According to DFT (r2SCAN), Mo incorporated on the vanadium sublattice (Mo(V)) in B1 vanadium(IV) carbide (1-in-16 replacement) has a DOS within ~0.4 eV of EF of 0.539 states/eV per atom.

At the MEAM (force field) level, Al2Co [P-3m1] (remark: doubtful: it relaxed to a cell whose proportions differ from the given one's by over 8%) shows an average volume per atom of 13.9 Å³ per atom.

At the HSE06@PBE level, Ga6As3PSb2 [P1] shows a calculated energy band gap of 0.96 eV.

At the r2SCAN+rVV10 level, the AlIn2Sb2As (11-20) surface [P3m1] (4.4 Å slab) shows an electron affinity χ of 3.62 eV.

At the DFT-PBE level, Cs2SnI6 (dicesium tin hexaiodide) [Fm-3m] shows a calculated Eg^dir of 0.259 eV.

At the DFT (LDA) level, NbCs2SbO6 [Fm-3m] shows an effective mass of electrons of 0.31 m0.

According to DFT (r2SCAN), P incorporated on the O sublattice (P(O)) (next to 2 Si and 1 Ti) in TiGeSi2O8 [Immm] (1-in-24 replacement) has a total spin magnetic moment of the cell of 1 μB and a highest spin moment of any atom of 0.391 μB.

According to TPSS, Nb2W2Se5Te3 [P3m1] has a DOS within ~0.4 eV of EF of 0.437 states/eV per atom.

According to MACE-MPA-0 (machine-learned potential), N incorporated on the C sublattice (N(C)) (next to 3 Hf and 3 W) in W2Hf2C3 [R-3m] (1-in-12 replacement) has a ΔE_sub of -0.89 eV.

At the DFT-PBEsol level, the Sn5SeTe4 (11-20) surface [R-3m] (8.8 Å slab) shows a surface energy of 0.33 J m⁻².

According to DFT-PBE, the (11-20) surface of CuInSe2 [R3m] (4.2 Å film) has a surface energy of 0.20 J m⁻².

At the PBE+D3(BJ) level, ZnSnTe2 [R3m] shows a formation energy of -0.20 eV atom⁻¹.

Measurements on MgGeO3 (C2/c) find a volume of 10.88 Å³/atom (293 K, diffraction). At the DFT-PBEsol level, MgGeO3 (magnesium metagermanate) [C2/m] shows an average volume per atom of 11.0 Å³ per atom.

According to DFT-PBE, the (110) surface of NbP [I41md] (5.9 Å film) has a surface energy of 2.16 J m⁻².

According to DFT-PBE, the Cd2CaAs2 (11-20) surface [P-3m1] (8.9 Å slab) has an average nearest-neighbour interatomic distance of 2.770 Å, a slab thickness between the outermost nuclei of 7.010 Å and a shortest interatomic distance of 2.708 Å.

At the DFT-PBEsol level, InScSi2O7 [C2] shows a mean clamped-ion dielectric constant of 3.546.